Within MS0, Si7C (Amm2, orthorhombic) (-2% biaxial strain in the (010) plane) is found to have a density of states N(E) averaged over approximately EF ± 0.2 eV of 0.065 states/eV per atom.
Within r2SCAN, NaCl-type tin(II) selenide (-4.5% uniaxial strain along [111]) is found to have a volume per atom of 27 Å³ per atom. In experiments on unstrained SnSe (Fm-3m), the volume is 27.27 Å³/atom (diffraction).
Within PBEsol+DMFT, Co3NiFe4 (Im-3m, cubic) is found to have a highest long-lived on-site d-electron moment in the paramagnetic (PM) phase of 2.438 Bohr magnetons and a maximum instantaneous local moment of a d shell of 2.692 Bohr magnetons.
cobalt(II) telluride (CoTe) (P63/mmc, hexagonal) was studied in HSE06, where its lowest optical-branch frequency at the BZ center (negative for an imaginary mode) equals 125.9 cm⁻¹.
wurtzite aluminium phosphide (at 2 GPa) was studied in r2SCAN, where its volume per atom equals 20 Å³ per atom.
Within r2SCAN, NaBe4As3 (P4/mmm, tetragonal) is found to have an orientationally averaged effective hole mass (harmonic average) of 0.300 m_e.
Within PBEsol, CsMg3ZnPAs2 (Pmm2, orthorhombic) (remark: doubtful: two programs disagree under PBEsol) is found to have a lowest optical-branch frequency at the BZ center (negative for an imaginary mode) of 16.25 cm⁻¹.
Within PBEsol, TlCdAsCl6 (P312, trigonal) is found to have an elastic tensor component C13 of 14.54 GPa, an elastic tensor component C33 of 18.28 GPa, an elastic tensor component C44 of 8.09 GPa, an isotropic Poisson ratio (VRH) of 0.342, a longitudinal sound speed in the polycrystalline material of 2.727 km/s and a transverse acoustic velocity vT in polycrystalline form of 1.337 km/s.